{"compound": "half-Heusler ScAuSn", "space_group": "F-43m", "system": "(110) surface, 4.5 Å film", "method": "PET-MAD-S 1.6 (machine-learned potential)", "surface energy [J/m2]": 1.30}
{"compound": "B2 CsI", "system": "(110) surface plane, 9.6 Å film", "method": "PBEsol", "theoretical smallest direct gap [eV]": 3.373, "experiment": "bulk CsI (Pm-3m): band gap 6.2 eV"}
{"compound": "ordered Ge0.25Si0.75", "space_group": "P3m1", "method": "HSE06@PBE", "theoretical band gap [eV]": 0.93}
{"compound": "C15 TaCo2", "system": "niobium atom occupying a tantalum lattice site (NbTa), 1 in 8", "method": "LDA", "density of states within about 0.4 eV of the Fermi level [states/eV per atom]": 1.484, "largest spin moment on one atom [μB]": 0.001}
{"compound": "Al2 Ge2 La1", "space_group": "P-3m1", "system": "under -1.5% of biaxial strain in the (0001) plane", "method": "PBEsol", "density of states within about 0.4 eV of the Fermi level [states/eV per atom]": 0.358}
{"compound": "ordered Hf0.5Ti0.5O2", "space_group": "P21212", "method": "r2SCAN", "lattice constant a [Å]": 4.699, "lattice constant b [Å]": 5.081, "lattice constant c [Å]": 5.624}
{"compound": "Cr3AlO4Cl4", "space_group": "Amm2", "method": "rev-vdW-DF2", "hole mass (harmonic mean over directions) [m_e]": 0.998, "largest spin moment on one atom [μB]": 2.826}
{"compound": "Mg1 S1", "space_group": "P63mc", "system": "(10-10) surface plane, 10.4 Å film", "method": "PBEsol", "mean distance to the nearest neighbour [Å]": 2.379, "distance between the film's outermost nuclei [Å]": 9.780, "shortest distance between two atoms [Å]": 2.294}